PBE run on CoAuCu2Sn4 [#156], P = 3 GPa finished: near-Fermi-level density of states (DOS, window half-width ≈ 0.2 eV) = 0.415 states/eV per atom
LDA run on RbAu3PI [#156], shear strain of +1.5% between the [11-20] and [0001] directions (remark: doubtful: the gap is so narrow that the bands may be crossed or inverted) finished: calculated band-gap energy = 0.0 eV
PBE run on YLuSi2O7 [#5] finished: m_h* (harmonic average over directions) = 2.513 m₀
LDA run on rock-salt TaC [#225] finished: volume per atom = 11 Å³ per atom; vs experiment: volume 11.04 Å³/atom (diffraction)
PBEsol run on BaCuGaP2 [I-4m2], +1% uniaxial strain along [100] (remark: doubtful) finished: mean transverse strain ε_trans = -0.255 %
PET-OMat-S (machine-learned potential) run on Sn3C2Ge [P3m1] (remark: without LO-TO splitting) finished: highest phonon wavenumber at q = 0 (without LO–TO splitting) = 531 1/cm
PBE run on CsCl-type RbI [#221], (001) biaxial strain, ε_∥ = +2%, ε_⊥ = 0 finished: calculated band-gap energy = 3.2 eV; vs experiment: unstrained RbI (rocksalt, Fm-3m): band gap 6.1 eV
PET-OMAD-S (machine-learned potential) run on KAlF4 [#119] finished: volume per atom = 16 Å³ per atom; vs experiment: KAlF4 (P4/mbm): volume 13.06 Å³/atom (diffraction)
LDA run on TiPdNi2Si4 [#6] finished: ΔE_f = -0.5 eV per atom
PET-OMAD-S (machine-learned potential) run on ordered Ge0.3Si0.7 [#44], -1.5% equibiaxial strain in (001) finished: strain energy = 3.926 meV per atom, mean biaxial stress (tension positive) = -2.075 GPa
MACE-MPA-0 (machine-learned potential) run on ScInO3 [R-3], +0.5% biaxial strain in the (0001) plane finished: strain energy = 0.643 meV per atom, mean biaxial stress (tension positive) = 1.511 GPa
SevenNet-l3i5+D3(BJ) (machine-learned potential) run on ordered AlSe0.5S0.5, free-standing 2D crystal (remark: without LO-TO splitting) finished: highest phonon wavenumber at q = 0 (without LO–TO splitting) = 543 1/cm
PBEsol run on β-Sn3N4, P63/m before relaxation (remark: doubtful) finished: ΔE_f = 0.2 eV per atom
LDA run on PtCoNi2B2 [#42], cell parameters taken from FeCoNi2B2 finished: near-Fermi-level density of states (DOS, window half-width ≈ 0.2 eV) = 0.650 states/eV per atom, spin polarization near the Fermi level = -0.56 %, largest atomic spin magnetic moment = 0.554 μB
PBE run on SnZnS2 [#123] finished: ΔE_f = 0.0 eV per atom
SevenNet-0 (machine-learned potential) run on KScHf2O6 [#38] finished: lowest zone-center optical phonon frequency (negative if imaginary) = -44.21 1/cm